First-principles data

Task: estimate the r²SCAN result for Hf2Nb2CN3 in Pmmm, No. 47 (remark: without LO-TO splitting).
Answer: highest optical phonon frequency at Γ 657 cm^-1

Q: What does PBEsol give for Cu3Au-type PdCu3 (at 1.5 GPa) (remark: without LO-TO splitting)?
A: The highest optical phonon frequency at Γ is 253 cm^-1.

Q: What does vdW-DF2 give for CIN in R3m, No. 160 (remark: without LO-TO splitting)?
A: The highest optical phonon frequency at Γ is 2169 cm^-1.
In experiments on it, the highest zone-centre phonon is 2172 cm⁻¹ (78 K, Raman).

Q: What does PBEsol give for HgZn2S3 in R3m (remark: without LO-TO splitting)?
A: The highest optical phonon frequency at Γ is 335 cm^-1.